monoclinic ordered Sn₀.₅Ge₀.₃Si₀.₂ (#8)
functional: DFT-PBEsol
volume: 28 Å³/atom

trigonal ordered Hg₀.₅Zn₀.₅S (#156), under uniaxial strain of +3% in the [11-20] direction, other dimensions fixed
functional: DFT-PBEsol
mean distance to the nearest neighbour: 2.396 Å
shortest distance from Zn to its first shell of neighbours: 2.328 Å
longest distance from Zn to its first shell of neighbours: 2.421 Å

ordered Zn₀.₇₅Cd₀.₂₅Br₂, two-dimensional crystal
functional: DFT (LDA)
ionization energy: 7.2 eV

anatase TiO₂ (#141), +3% equibiaxial strain in (100)
functional: GFN1-xTB (tight binding)
remark: doubtful
hole mass (harmonic mean over directions): 1.107 m_e
experiment: unstrained TiO2 (anatase, I41/amd): hole mass 0.8 m_e (298 K)

B2 PdMn (#221), +3% biaxial strain parallel to (110), zero out-of-plane strain
functional: DFT-PBEsol
mean distance to the nearest neighbour: 2.668 Å
shortest distance from Pd to its first shell of neighbours: 2.668 Å
longest distance from Pd to its first shell of neighbours: 2.720 Å

triclinic HfV₃Se₈ (#1)
functional: DFT-PBEsol
volume: 20 Å³/atom

monoclinic MgZn₂O₃ (#8), ordered, space group Cm, 44% unlike pairs
functional: DFT (LDA)
formation energy: -2.1 eV/atom

cubic BaTiO₃, at 3 gigapascals
functional: rigid-ion Morse (force field)
volume: 13 Å³/atom
experiment: BaTiO3 (Pm-3m) at ambient pressure: volume 13.61 Å³/atom (diffraction)

tetragonal ordered SnSe₀.₅Te₀.₅ (#123), at 1.5 gigapascals
functional: DFT-r2SCAN
volume: 29 Å³/atom

tetragonal CuSiSb₂ (#123), at 4 gigapascals
functional: AM05
remark: doubtful
mean Fermi velocity: 10.27 10⁵ m/s

SnO2 (P42/nmc)
functional: DFT-r2SCAN
remark: doubtful
volume: 11 Å³/atom
experiment: SnO2 (P42/mnm): volume 11.92 Å³/atom (diffraction)

tetragonal Ba₂YCu₃O₈ (#123), at 8 gigapascals
functional: DFT-PBEsol
volume: 12 Å³/atom